HSEsol gives K2BrCl in No. 166 a ΔHf of -1.99 eV atom⁻¹.
r2SCAN+D4 gives gold(I) chloride in No. 63 an atomic volume of 24.3 Å3/atom.
r2SCAN+rVV10 gives SbAsO4 in No. 11 a bulk modulus of 38 GPa.
r2SCAN gives LiMnPdAs in No. 67 a ΔHf of -0.46 eV atom⁻¹.
HSE06 predicts that CdVF4 in No. 13 has a calculated VBM–CBM gap of 1.63 eV.
r2SCAN gives potassium dithioferrate in No. 14 a ΔHf of -1.03 eV atom⁻¹.
r2SCAN+rVV10 predicts that CoMoTeO6 in P21212 has a largest altermagnetic band splitting of 0.08 eV, an average altermagnetic spin splitting of 0.016 eV and an energy gain of the most stable altermagnetic configuration over the lowest non-altermagnetic one of 0.0 meV per magnetic atom.
Experiment gives BaCoO3 (P-6m2) a volume of 13.11 Å³/atom (diffraction). r2SCAN+U predicts that barium cobaltite in No. 15 has an atomic volume of 13.3 Å3/atom.
a fit to the RPA's screening (on r2SCAN's bands) predicts that Rb2MgH4 in No. 62 has an inverse screening length μ of 1.14 Å⁻¹.
r2SCAN predicts that Ti2Ge3O10 in Cm has an atomic volume of 9.8 Å3/atom.
r2SCAN+U gives Au2AlCrO4 in No. 164 an atomic volume of 11.6 Å3/atom.
r2SCAN+rVV10 predicts that KEuCl3 in No. 63 has a density of 3.49 g/cm³, a formation energy ΔEcp relative to the most competing phases of 49 meV per atom and a cohesive energy of the solid of 4.03 eV atom⁻¹.
r2SCAN+U gives Fr2RbCoF6 in No. 225 a ΔHf of -2.73 eV atom⁻¹.
r2SCAN gives Sm2Mg5Ni2Cd in C2/m an atomic volume of 21.3 Å3/atom.
r2SCAN predicts that GaAlO3 in No. 161 has a bulk modulus of 244 GPa.
r2SCAN predicts that LaNi3In6 in No. 59 has a ΔHf of -0.37 eV atom⁻¹.
PBEsol predicts that spinel MgIn2O4 in Fd-3m has a calculated minimum direct band gap of 1.92 eV.
HSE06 gives YCuMgS3 in Cmcm a ΔHf of -1.53 eV atom⁻¹.
r2SCAN+rVV10 gives Na2PdSe2 in Immm a density of 4.72 g/cm³, a formation energy ΔEcp relative to the most competing phases of 13 meV per atom and a cohesive energy of the solid of 3.34 eV atom⁻¹.
rev-vdW-DF2 predicts that RhTa2S6 in No. 12 has a density of 6.36 g/cm³, a formation energy ΔEcp relative to the most competing phases of 51 meV per atom and a N(EF) of 0.28 per eV per atom.
r2SCAN gives LiMg(SO4)F in P-1 an atomic volume of 10.9 Å3/atom.
r2SCAN predicts that Ba2MnNbO6 in I4/mmm has a net spin moment of 0.00 μ_B/atom.
PBEsol predicts that SrRu2As2 in No. 139 has a density of 7.67 g/cm³ and a N(EF) of 0.33 per eV per atom.
r2SCAN predicts that U2TcC2 in No. 139 has a largest local moment of 0.84 μ_B, a magnetization of 0.00 T, a magnitude of the spin polarization at the Fermi level of 0.0 % and an E(lowest non-FM order) − E(FM) of -26 meV per magnetic atom.